Calculated properties

crystal, symmetry, case, functional, result, observed
KTlGe2H6, Pm, -, DFT-LDA, hole conductivity effective mass (directional harmonic mean) 0.534 m_0, -
CrFePt6, P4/mmm, -, PBEsol+DMFT, calculated VBM–CBM gap 0.00 eV, -
TaW2AlC2, P6_3/mmc, -, DFT (PBEsol), formation energy per atom -0.25 eV atom⁻¹, -
UIr, P2_1/c, "ε_[010] = +3%, uniaxial", optPBE-vdW, net magnetization 0.70 Bohr magnetons per atom, unstrained UIr (P21/c): net moment 0.25 μB/atom